Nb2O5 [C2/m], compare: structure
functional: DFT-PBEsol
volume in PBEsol: 13.34 Å³ per atom
formation energy in PBEsol: -2.676 eV per atom
measured: volume = 14.64 Å³/atom (diffraction); Nb2O5 (phase not stated): formation enthalpy = -1898.7 kJ/mol, or -2.8112 eV/atom

BaAu5 [P6/mmm, #191], compare: mixture
functional: DFT-PBEsol
volume in PBEsol: 21.38 Å³ per atom
formation energy in PBEsol: -0.438 eV per atom
measured: volume = 21.23 Å³/atom (diffraction)